Nb1 Si4 Ti1 W2 (Pmm2) ([100] axis strained uniaxially by +2.4%) was studied in GGA-PBE, where its DOS near E_F (about ±0.2 eV) equals 0.512 states/eV per atom, its E(ε) − E(0) equals 3.313 meV per atom and its σ_uniaxial (tensile > 0) equals 2.712 GPa.

Within SevenNet-0 (machine-learned potential), CrSi2-type WAl2 (P6222) (remark: doubtful: the cell is unstable against strain in DFT) is found to have a compression modulus of 151 GPa. Experimentally, it has a bulk modulus of 168 GPa (powder X-ray diffraction in a diamond-anvil cell to 31.5 GPa).